r2SCAN run on KFeSe2 in C2/c, -1.5% biaxial strain in the (001) plane finished: lattice parameter a = 7.237 angstrom, unit-cell parameter b = 11.59 angstrom, c = 5.680 angstrom, crystal density = 3.842 g/cm3, average nearest-neighbour interatomic distance = 2.622 angstrom, min. K–1NN distance = 3.427 angstrom
HSE06 run on TlLi2BiCl6 in R-3 finished: mean atomic volume = 30 Å³ per atom
PET-MAD-S 1.6 (machine-learned potential) run on RbKCu4Cl4I2 in Pm finished: softest optical mode frequency at q = 0 (negative if unstable) = 38.22 cm⁻¹
r²SCAN+D3(BJ) run on C18H10Cl2 in P-1 (remark: doubtful: the cell isn't fully relaxed) finished: mean atomic volume = 10 Å³ per atom [expt.: volume = 10.80 Å³/atom (293 K, diffraction)]